Hydrogen at an interstitial site (H_i) in mercury molybdenum telluride (HgMoTe2) (P63/mmc) was studied in the study of a defect (r2SCAN+rVV10, against HSE06's band edges), where its defect formation energy E_f (EF at midgap, most favorable chemical potentials) equals 1.05 eV.

Within r2SCAN, the Ir-Al compound Ir2Al (P2/m) is found to have a bulk elastic modulus of 285 GPa.

cadmium indium selenide (Cd13In2Se16) (I-42m) was studied in HSE06, where its calculated E_gap equals 1.41 eV.

Within r2SCAN, PKU-5 (Al4B6O15) is found to have a net magnetic moment μ of 0.00 μB/atom.

Within r2SCAN, full-Heusler Mn2TiSi is found to have an average volume per atom of 11.9 Å^3/atom.

Within r2SCAN, the (21-30) surface of LiFeO2 (P63mc) is found to have a specific surface energy of 1.02 J m⁻².

Within r2SCAN, a (10-10) slab of lanthanum aluminum carbide (LaAl3C3) (P63mc) is found to have a specific surface energy of 1.31 J m⁻².

Within r2SCAN, the (102) surface of NiPd3Pt2 (P4/mmm) is found to have a specific surface energy of 1.80 J m⁻².

Within HSE06, Cs2LaSb4O12F (R-3) is found to have a calculated minimum direct band gap of 4.23 eV.

Within r2SCAN+rVV10, potassium magnesium tin selenide (K2MgSnSe4) (I-42m) is found to have a net magnetic moment μ of 0.00 μB/atom.

magnesium chromium oxide (MgCrO4) (C2/m) was studied in r2SCAN, where its average volume per atom equals 12.3 Å^3/atom. As measured, MgCrO4 (C2/m) has a volume of 12.47 Å³/atom (diffraction).

Within r2SCAN, aluminum vanadium oxide (AlVO4) (R-3) is found to have a modulus of rigidity of 39 GPa and an elastic modulus of 91 GPa.

Ca4TeO7 (P21) was studied in HSE06, where its calculated E_gap equals 4.98 eV.

Within r2SCAN+rVV10, thallium telluride (TlTe2) (Pnnm) is found to have an average volume per atom of 36.5 Å^3/atom.

Within HSE06+D3, Zn9O8(OH)F (P21) is found to have a formation enthalpy of -1.55 eV/atom.

LiScHf4Zr15O39 (P1) was studied in G0W0 from r2SCAN (with r2SCAN's spin-orbit coupling added), where its calculated Eg^dir (G0W0+SOC) equals 2.64 eV.